Computed values

Formula; Space group; Theory; Volume [Å³/atom]; measured
SrZn2Al5; Immm; PET-OMAD-S (machine-learned potential); 18.9; -
Cu₃BiTe₄; Fmm2; DFT (r2SCAN); 28.6; -
NbW2S3Te3; Cm; r2SCAN+D3(BJ); 22.6; -
Cu₈Al; I4/mmm; DFT (PBEsol); 11.6; -
Mg₂CdHgTe₂Se₂; P1; DFT (PBEsol); 30.4; -
Co₃Pd₃HfGe₄; Pm; HISS; 14.0; -
BaZnO2; P3121; MACE-MPA-0 (machine-learned potential); 17.6; volume 16.84 Å³/atom (diffraction)
Ti₆AlGaC; F-43m; DFT (PBEsol); 14.9; -